Calculated properties

| Compound | Space group | System | Method | Remark | Cell volume per atom [A^3/atom] | observed |
|---|---|---|---|---|---|---|
| Ni4GeSi3 | Pm | - | PET-OMat-S (machine-learned potential) | - | 12.5 | - |
| InGaAs2 | P3m1 | - | GGA-PBE | - | 26.7 | - |
| Rb3BiSbCl9 | No. 156 | - | PET-MAD-S 1.6 (machine-learned potential) | - | 32.9 | - |
| CuPt-ordered InAlP2 | R3m | -2.4% biaxial strain in the (0001) plane | GFN1-xTB (tight binding) | - | 23.0 | - |
| W4GaS8 | No. 216 | -0.75% (001) biaxial strain | PET-OMAD-S (machine-learned potential) | - | 17.2 | - |
| AlMoN2 | P-3m1 | - | PET-OMat-S (machine-learned potential) | - | 9.3 | - |
| D019 Ti3Ga | - | - | r²SCAN | - | 16.2 | volume 16.54 Å³/atom (diffraction) |
| aluminum monosulfide | No. 140 | under 2 GPa pressure | MACE-MPA-0 (machine-learned potential) | - | 20.4 | - |
| Ti2Fe4SnC | No. 123 | under 10 GPa pressure | SevenNet-l3i5 (machine-learned potential) | doubtful: it relaxed to a cell whose proportions differ from the given one's by over 8% | 11.5 | - |
| Mo3ReS8 | No. 44 | uniaxial [100] strain of -2.4% | PBE+D3(BJ) | - | 16.9 | - |
| GeSi2N4 | No. 6 | uniaxial [001] strain of -2% | PET-OMAD-S+D3(BJ) (machine-learned potential) | - | 10.8 | - |
| Heusler MnFe2Al | - | - | SevenNet-l3i5 (machine-learned potential) | not the ground state | 11.5 | - |
| GeScGaSe4 | I-4m2 | - | PET-OMat-S (machine-learned potential) | - | 23.3 | - |
| Zr2CN | No. 47 | - | GGA-PBE | - | 12.6 | - |
| rock-salt yttrium monosulfide | No. 225 | under 1.5 GPa pressure | GGA-PBEsol | - | 20.0 | YS (Fm-3m) at ambient pressure: volume 20.65 Å³/atom (diffraction) |
| magnesium metavanadate | No. 12 | under 4 GPa pressure | PET-MAD-S 1.6 (machine-learned potential) | - | 10.6 | MgV2O6 (C2/m) at ambient pressure: volume 11.28 Å³/atom (diffraction) |
| ordered Hf0.5Zr0.5O2 | No. 59 | -0.8% (001) biaxial strain | PET-OMat-S (machine-learned potential) | - | 11.3 | - |
| zinc-blende indium arsenide | - | uniaxial [111] strain of +1.5% | GFN1-xTB (tight binding) | - | 28.3 | unstrained InAs (F-43m): volume 27.79 Å³/atom (diffraction) |
| Ge2Bi2Te5 | No. 8 | - | GGA-PBEsol | - | 32.5 | - |
| CsCoGeO4 | Pna21 | - | PBE+U | - | 18.7 | - |
| ordered K0.5Li0.5NbO3 | No. 155 | - | SevenNet-0 (machine-learned potential) | - | 12.6 | - |
| SnGe2 | No. 164 | - | LAK | - | 28.6 | - |
| Ca4Sc2Mn2O11 | No. 123 | - | PET-OMat-S (machine-learned potential) | not the ground state | 12.4 | - |
| AgTe | No. 186 | - | GGA-PBE | - | 31.3 | AgTe (Pnma): volume 25.74 Å³/atom (diffraction) |
| rutile HfO2 | P42/mnm | - | GGA-PBEsol | - | 12.5 | HfO2 (P21/c): volume 11.53 Å³/atom (diffraction) |
| PbGe | No. 216 | +0.75% (110) biaxial strain | PET-OMat-S (machine-learned potential) | - | 33.9 | - |
| zinc-blende mercury selenide | No. 216 | -1.2% (111) biaxial strain | GGA-PBEsol | - | 28.6 | unstrained HgSe (F-43m): volume 28.15 Å³/atom (diffraction) |
| La3Ni2B2N3 | No. 139 | +2.4% (001) biaxial strain | GGA-PBEsol | - | 14.1 | unstrained La3Ni2B2N3 (I4/mmm): volume 14.38 Å³/atom (diffraction) |
| rock-salt titanium carbide | - | - | GFN1-xTB (tight binding) | - | 9.8 | volume 10.13 Å³/atom (diffraction) |
| NbP | I41md | -0.75% biaxial strain in the (100) plane | GGA-PBEsol | - | 15.4 | - |
| Ca4PSbO | No. 107 | +0.8% (001) biaxial strain | SevenNet-l3i5 (machine-learned potential) | - | 24.5 | - |
| β-quartz silica | - | -0.8% (0001) biaxial strain | GGA-PBEsol | - | 13.8 | unstrained SiO2 (P6222): volume 13.23 Å³/atom (diffraction) |